Simulation summary

rock-salt LiCl [Fm-3m]; vdW-DF2; atomic volume 17.6 Å^3/atom; vs experimental value: volume = 17.00 Å³/atom (diffraction)
L10 TiRh; HSE06; a 2.931 Å; lattice constant c 3.400 Å; vs experimental value: a = 2.951, c = 3.354 Å (diffraction)
EuBiW2O9 [Pnma]; r2SCAN; atomic volume 14.1 Å^3/atom; vs experimental value: volume = 13.99 Å³/atom (293 K, diffraction)
Ti4Ni2O [Fd-3m]; HSE06; a 11.272 Å; vs experimental value: a = 11.328 Å (X-ray and neutron powder diffraction)